V3S (P42/nbc) by r²SCAN => average linear thermal expansion coefficient at 300 K 8.2 ppm/°C, mean coefficient of linear thermal expansion from 300 to 1000 K 9.2 ppm/°C, direction-averaged linear thermal expansivity at 300 K from a full quasi-harmonic calculation 8.5 ppm/°C, thermal expansivity due to electrons 0.1 ppm/°C, average Gruneisen parameter at 300 K 1.74, isochoric temperature derivative of pressure at 300 K 5.1 MPa/K
beta-Cu2V2O7 (C2/c) by r²SCAN => average linear thermal expansion coefficient at 300 K 2.5 ppm/°C, mean coefficient of linear thermal expansion from 300 to 1000 K 3.5 ppm/°C, direction-averaged linear thermal expansivity at 300 K from a full quasi-harmonic calculation 2.5 ppm/°C, average Gruneisen parameter at 300 K 0.22, isochoric temperature derivative of pressure at 300 K 0.51 MPa/K, relative volume increase due to zero-point motion 0.45 % of volume; vs measured: linear thermal expansion coefficient -3.7 10⁻⁶/K (295 to 723 K, high-temperature X-ray diffraction)
WCoP2 (P63/mmc) by r²SCAN => average linear thermal expansion coefficient at 300 K 6.5 ppm/°C, mean coefficient of linear thermal expansion from 300 to 1000 K 7.4 ppm/°C, direction-averaged linear thermal expansivity at 300 K from a full quasi-harmonic calculation 6.7 ppm/°C, thermal expansivity due to electrons 0.1 ppm/°C, average Gruneisen parameter at 300 K 1.58, isochoric temperature derivative of pressure at 300 K 4.4 MPa/K
rock-salt TiC by r²SCAN => average linear thermal expansion coefficient at 300 K 5.9 ppm/°C, mean coefficient of linear thermal expansion from 300 to 1000 K 7.5 ppm/°C, direction-averaged linear thermal expansivity at 300 K from a full quasi-harmonic calculation 6.0 ppm/°C, average Gruneisen parameter at 300 K 1.62, isochoric temperature derivative of pressure at 300 K 4.5 MPa/K, relative volume increase due to zero-point motion 0.76 % of volume; vs measured: linear thermal expansion coefficient 7.74 10⁻⁶/K (NaCl type, ceramic, 293 to 1273 K)
α-V2O5 by r²SCAN+rVV10 => average linear thermal expansion coefficient at 300 K 12.8 ppm/°C, average Gruneisen parameter at 300 K 0.73, isochoric temperature derivative of pressure at 300 K 1.7 MPa/K, relative volume increase due to zero-point motion 0.51 % of volume, average atomic volume at 300 K 12.49 A^3/atom, ρ(300 K) 3.45 g/cm^3; vs measured: linear thermal expansion coefficient 17.2 10⁻⁶/K (303 to 902 K, X-ray powder diffraction), volume 12.91 Å³/atom (diffraction), density 3.357 g/cm³
L12 VPt3 by r²SCAN => average linear thermal expansion coefficient at 300 K 8.8 ppm/°C, mean coefficient of linear thermal expansion from 300 to 1000 K 9.1 ppm/°C, direction-averaged linear thermal expansivity at 300 K from a full quasi-harmonic calculation 9.3 ppm/°C, average Gruneisen parameter at 300 K 2.37, isochoric temperature derivative of pressure at 300 K 6.5 MPa/K, relative volume increase due to zero-point motion 0.28 % of volume
MnP-type PtGe (Pnma, No. 62) by r²SCAN => average linear thermal expansion coefficient at 300 K 11.9 ppm/°C, mean coefficient of linear thermal expansion from 300 to 1000 K 12.3 ppm/°C, direction-averaged linear thermal expansivity at 300 K from a full quasi-harmonic calculation 13.1 ppm/°C, thermal expansivity due to electrons 0.1 ppm/°C, average Gruneisen parameter at 300 K 2.30, isochoric temperature derivative of pressure at 300 K 5.6 MPa/K
Y2C electride (R-3m, No. 166) by r²SCAN+rVV10 => average linear thermal expansion coefficient at 300 K 7.0 ppm/°C, mean coefficient of linear thermal expansion from 300 to 1000 K 7.7 ppm/°C, direction-averaged linear thermal expansivity at 300 K from a full quasi-harmonic calculation 7.1 ppm/°C, thermal expansivity due to electrons 0.1 ppm/°C, average Gruneisen parameter at 300 K 0.83, isochoric temperature derivative of pressure at 300 K 1.3 MPa/K
Mo3Co3C (Fd-3m) by r²SCAN => average linear thermal expansion coefficient at 300 K 8.9 ppm/°C, mean coefficient of linear thermal expansion from 300 to 1000 K 9.7 ppm/°C, direction-averaged linear thermal expansivity at 300 K from a full quasi-harmonic calculation 9.4 ppm/°C, thermal expansivity due to electrons 0.1 ppm/°C, average Gruneisen parameter at 300 K 2.14, isochoric temperature derivative of pressure at 300 K 6.6 MPa/K
Nb5N6 (P63/mcm, No. 193) by r²SCAN => average linear thermal expansion coefficient at 300 K 6.1 ppm/°C, mean coefficient of linear thermal expansion from 300 to 1000 K 7.4 ppm/°C, direction-averaged linear thermal expansivity at 300 K from a full quasi-harmonic calculation 6.3 ppm/°C, average Gruneisen parameter at 300 K 1.87, isochoric temperature derivative of pressure at 300 K 5.2 MPa/K, relative volume increase due to zero-point motion 0.62 % of volume
FeCo3 (P4/mmm, No. 123) by r²SCAN => average linear thermal expansion coefficient at 300 K 8.2 ppm/°C, mean coefficient of linear thermal expansion from 300 to 1000 K 8.9 ppm/°C, direction-averaged linear thermal expansivity at 300 K from a full quasi-harmonic calculation 8.6 ppm/°C, average Gruneisen parameter at 300 K 1.44, isochoric temperature derivative of pressure at 300 K 4.9 MPa/K, relative volume increase due to zero-point motion 0.45 % of volume
Sr3YRhO6 (R-3c, No. 167) by r²SCAN => average linear thermal expansion coefficient at 300 K 11.2 ppm/°C, mean coefficient of linear thermal expansion from 300 to 1000 K 12.4 ppm/°C, direction-averaged linear thermal expansivity at 300 K from a full quasi-harmonic calculation 11.9 ppm/°C, average Gruneisen parameter at 300 K 1.59, isochoric temperature derivative of pressure at 300 K 3.8 MPa/K, relative volume increase due to zero-point motion 0.71 % of volume